Calculated properties

GFN1-xTB (tight binding) gives a neutral carbon vacancy (V_C) (next to 1 Si) in GeSi3C3Sn (P3m1) (32-atom simulation cell) an electronic density of states near the Fermi level (within about 0.4 eV) of 0.245 states/eV per atom.

When undoped SiC (2H, P63mc) is measured, the band gap is 3.3 eV (298 K, indirect, approximate). r²SCAN gives an arsenic dopant on a carbon site (As_C) in 2H-carborundum (P6_3mc) (doped at 1 in 18, biaxially strained by +1.5% in the (0001) plane) a theoretical max. energy gap near EF of 2.153 eV and a theoretical highest occupied to lowest unoccupied eigenvalue gap of 0.000 eV.

Measurements on Si3N4 (P63/m) find a volume of 10.39 Å³/atom (150 K, diffraction). PET-OMat-S (machine-learned potential) predicts that β-trisilicon tetranitride has a volume per atom of 10.6 Å³/atom.

PBEsol predicts that the (001) face of Ag-Cu compound AgCu6 (C2/m) (17.2 Å thick layer) has an electronic density of states near the Fermi level (within about 0.2 eV) of 0.324 states/eV per atom.

AM05 predicts that Cd3Ag2Hg10Te15 (cadmium silver mercury telluride) (P1) (dopants on nearby sites) has a theoretical highest occupied to lowest unoccupied eigenvalue gap of 0.000 eV.

In the lab, Rh (fcc, Fm-3m) shows a work function of 4.8 eV (photoelectric). PBE gives the (001) face of face-centered cubic metallic rhodium (9.6 Å thick layer) a work function of 5.08 eV.

Measurements on KCrS2 (R-3m) find an ordered moment of 3.04 μB (powder, for Cr, neutron diffraction). r²SCAN gives O3-potassium chromium disulfide a maximum spin magnetic moment on a single atom of 3.097 Bohr magnetons.

SevenNet-l3i5 (machine-learned potential) gives a neutral aluminum-on-gallium antisite (Al_Ga) (site 3 of 4) in Ga4AlAs5 (gallium aluminum arsenide) (R3m) (40-site supercell, all Δμ = 0 relative to the elemental phases) a formation energy E_f of -0.32 eV.